Computed values

NbCrN (P4/nmm) | DFT-r2SCAN | mean ε2 over 800–2500 nm (interband only, no Drude term) 20
NiCu6Y2Ba4O15 (Cm) | r2SCAN+U | cell volume per atom 13.4 Å³/atom
SnLa2F8 (C2/m) | DFT-r2SCAN | zz component of the La electric-field-gradient tensor in its principal axis system 6.65 ×10²¹ V/m² | quadrupole asymmetry parameter for lanthanum 0.35 | modulus of the lanthanum nuclear quadrupole coupling e²Qq/h 33.1 MHz | highest nuclear quadrupole resonance frequency of lanthanum 7.01 MHz | zz component of the Sn electric-field-gradient tensor in its principal axis system 6.01 ×10²¹ V/m² | quadrupole asymmetry parameter for tin 0.36
CsMoF4 (P21/c) | r2SCAN+U | magnetic moment 0.00 Bohr magnetons per atom
MnGe3Cl8 (P1) | r2SCAN+U+rVV10 | average spin moment per Mn atom including induced moments 5 μ_B
dilithium peroxide (P4_2/mnm) | DFT-HSE06 | computed bandgap energy 5.41 eV; vs lab value: Li2O2 (P63/mmc): optical gap = 3.0 eV (powder, 295 K, UV/Vis diffuse reflectance)
CsNaThO3 (P21/m) | DFT-r2SCAN | formation enthalpy -2.70 eV/atom
K3SmTb2Te6 (C2/m) | DFT-HSE06 (remark: 4f levels left out) | computed bandgap energy 1.88 eV
C9H7FeO4 (P-1) | DFT-HSE06 | computed min. direct gap 3.19 eV | computed fundamental gap including spin–orbit effects 3.16 eV
CoFe(PO4)F (Cc) | r2SCAN+U | largest sphere-integrated spin magnetic moment 3.43 μ_B | mean spin splitting ⟨ΔE_s⟩ of the filled bands (topmost 1 eV) 0.003 eV | avg. spin splitting (CBM to CBM + 1 eV) 0.007 eV | min E(other magnetic orders) − min E(altermagnetic orders) -0.2 meV per magnetic atom
AlPdRuMn (F-43m) | DFT-r2SCAN | interband part of Im ε(ω) at a photon energy of 0.5 eV 55 | interband part of Im ε(ω) at a photon energy of 0.75 eV 40 | interband part of Im ε(ω) at a photon energy of 1 eV 31 | interband part of Im ε(ω) at a photon energy of 1.25 eV 30 | interband part of Im ε(ω) at a photon energy of 1.5 eV 24 | interband part of Im ε(ω) at a photon energy of 2 eV 18
rhodium(IV) fluoride (Cmmm) | DFT-HSE06 | computed bandgap energy 1.98 eV
Ti4AgTe8 (F-43m) | r2SCAN+rVV10 | magnetic moment 0.00 Bohr magnetons per atom
C4H8MoNO3S2 (P2_1) | r2SCAN+rVV10 | computed min. direct gap 2.83 eV
NaGe3SbTe5 (R3m) | DFT-r2SCAN | r²SCAN energy gap without spin-orbit interaction 0.89 eV
AlCu5 (C2/m) | DFT-r2SCAN | 11 component of the elastic stiffness tensor in Voigt notation 228 GPa | 12 component of the elastic stiffness tensor in Voigt notation 142 GPa | 13 component of the elastic stiffness tensor in Voigt notation 95.8 GPa | 22 component of the elastic stiffness tensor in Voigt notation 181 GPa | 23 component of the elastic stiffness tensor in Voigt notation 140 GPa | 33 component of the elastic stiffness tensor in Voigt notation 228 GPa
Ti4N3 (R-3m) | DFT-r2SCAN | (ρλ)_max (worst transport axis) 15.2 ×10⁻¹⁶ Ω m²
Nb2FeCa2O8 (C2/c) | r2SCAN+U | zz component of the Ca electric-field-gradient tensor in its principal axis system 4.05 ×10²¹ V/m² | quadrupole asymmetry parameter for calcium 0.86 | modulus of the calcium nuclear quadrupole coupling e²Qq/h 4.00 MHz | highest nuclear quadrupole resonance frequency of calcium 0.790 MHz | zz component of the Fe electric-field-gradient tensor in its principal axis system 13.5 ×10²¹ V/m² | quadrupole asymmetry parameter for iron 0.15
GeVB2O6 (R-3) | DFT-HSE06 | computed min. direct gap 3.23 eV
OsSr2O5 (Pnma) | DFT-r2SCAN | formation enthalpy -2.26 eV/atom
copper cobaltite (R3m) | r2SCAN+U | formation enthalpy -1.10 eV/atom
Mg5LaCa2 (I4/mmm) | DFT-r2SCAN | plasma energy ħω_p 3.06 eV | rms Fermi velocity ⟨v_F²⟩^(1/2) 4.22 ×10⁵ m/s | interconnect figure of merit ρλ 24.1 ×10⁻¹⁶ Ω m² | min. plasma freq. 2.91 eV | largest principal value of ω_p 3.13 eV | ρλ product along the best axis 23.6 ×10⁻¹⁶ Ω m²
SrSnO3 (P21/m), 119Sn Mössbauer spectrum | DFT-r2SCAN | Sn isomer shift relative to CaSnO3 or SnO2 0.52 mm/s | quadrupole splitting ΔE_Q of Sn 2.01 mm/s | zz component of the Sn electric-field-gradient tensor in its principal axis system -24.3 ×10²¹ V/m² | quadrupole asymmetry parameter for tin 0.01
CeNdO2Cl2 (P4mm) | r2SCAN+U (remark: 4f levels left out) | energy above the hull (EAH) 0.0 meV per atom | volumetric mass density 5.68 g/cm^3 | M_tot (excl. Nd 4f) 1 μB per formula unit
C7H6Cl3NO (P2_12_12_1) | r2SCAN+rVV10 | mean atoms-in-molecules (AIM) charge on C 0.35 e | mean atoms-in-molecules (AIM) charge on H 0.08 e | mean atoms-in-molecules (AIM) charge on O -1.17 e | mean atoms-in-molecules (AIM) charge on N -1.31 e | mean atoms-in-molecules (AIM) charge on Cl -0.17 e
Sn2Hf2Sc2N (I4/mmm) | DFT-r2SCAN | electronic density of states at the Fermi level N(E_F) 0.66 per eV per atom
Na2K2RbAs4 (C2/m) | r2SCAN+rVV10 | formation enthalpy -0.58 eV/atom
V2Co3Rh3 (Pmmm) | DFT-r2SCAN | width of the hyperbolic frequency range 0.00 eV | mean ε2 over 800–2500 nm (interband only, no Drude term) 52
CoPt6Cu (Fm-3m) | DFT-r2SCAN | σ_abs/V for a small spherical nanoparticle in water at λ = 400–700 nm 13 μm²/μm³ | σ_abs/V for a small spherical nanoparticle in water at λ = 700–1350 nm 2.3 μm²/μm³
TaTlS4 (C2/c) | r2SCAN+rVV10 | splitting of the top two valence bands 0.05 eV
La6CaSe8 (Fm-3m) | r2SCAN+rVV10 | electronic density of states at the Fermi level N(E_F) 0.30 per eV per atom
MoBr2Cl2 (C2/m) | r2SCAN+U+rVV10 | paramagnetic Curie–Weiss temperature -8.8 K